{"compound": "MgTaNb2S6", "space_group": "P6322", "system": "no spin", "method": "r²SCAN+rVV10", "volume [Å³ per atom]": 19}
{"compound": "cubic Mn4N3", "space_group": "Pm-3m", "method": "DFT-r2SCAN", "volume [Å³ per atom]": 10}
{"compound": "Ni2HfZrS6", "space_group": "P3m1", "method": "r²SCAN+rVV10", "volume [Å³ per atom]": 19}
{"compound": "LiNiOF", "space_group": "Pmmn", "method": "r²SCAN+U", "volume [Å³ per atom]": 9}
{"compound": "tetragonal TiGaBiS5", "space_group": "P4mm", "method": "r²SCAN+rVV10", "volume [Å³ per atom]": 25}
{"compound": "hexagonal IrCo3", "space_group": "P6_3/mmc", "method": "DFT-r2SCAN", "volume [Å³ per atom]": 12}
{"compound": "CrNi2Ir", "space_group": "P3121", "method": "DFT-r2SCAN", "volume [Å³ per atom]": 12}
{"compound": "Mg5MnV2O8", "space_group": "I212121", "method": "r²SCAN+U", "volume [Å³ per atom]": 10}
{"compound": "CuMnBO3", "space_group": "P1", "method": "r²SCAN+U", "volume [Å³ per atom]": 12}
{"compound": "monoclinic BiY2SrSe6", "space_group": "P2_1/c", "method": "DFT-r2SCAN", "volume [Å³ per atom]": 27}
{"compound": "triclinic Ga2Cu2O5", "space_group": "P-1", "method": "DFT-r2SCAN", "volume [Å³ per atom]": 10}
{"compound": "hexagonal ordered HfTe0.5Se0.5", "space_group": "P-6m2", "method": "DFT-r2SCAN", "volume [Å³ per atom]": 21}
{"compound": "monoclinic Nb2FeMnLaCa2BaO12", "space_group": "Cc", "method": "DFT-r2SCAN", "volume [Å³ per atom]": 13}
{"compound": "tetragonal MoBa3O5", "space_group": "I4/mcm", "method": "DFT-r2SCAN", "volume [Å³ per atom]": 18}
{"compound": "tetragonal ordered PdSe0.5S0.5", "space_group": "P4_2/m", "method": "r²SCAN+rVV10", "volume [Å³ per atom]": 18}
{"compound": "orthorhombic MnGeBO5", "space_group": "Pnnm", "method": "r²SCAN+U", "volume [Å³ per atom]": 10}
{"compound": "orthorhombic NiCo2", "space_group": "Pnma", "method": "DFT-PBEsol", "volume [Å³ per atom]": 10}
{"compound": "tetragonal MnBi (manganese bismuth)", "space_group": "P4/mmm", "method": "DFT-r2SCAN", "volume [Å³ per atom]": 23, "experimental value": "MnBi (P63/mmc): volume 24.50 Å³/atom (diffraction)"}
{"compound": "monoclinic Al3BiTe3", "space_group": "Cm", "method": "r²SCAN+rVV10", "volume [Å³ per atom]": 31}
{"compound": "monoclinic CrYLaO6", "space_group": "Pc", "method": "DFT-r2SCAN", "volume [Å³ per atom]": 14}
{"compound": "rhombohedral Sc3Ge2", "space_group": "R3m", "method": "DFT-r2SCAN", "volume [Å³ per atom]": 20}
{"compound": "monoclinic Fe3Li5O8", "space_group": "C2", "method": "r²SCAN+U", "volume [Å³ per atom]": 9}
{"compound": "Al4Ge3", "space_group": "I-4m2", "method": "DFT-r2SCAN", "volume [Å³ per atom]": 22}
{"compound": "monoclinic Au2PtO5", "space_group": "P2_1/c", "method": "r²SCAN+rVV10", "volume [Å³ per atom]": 13}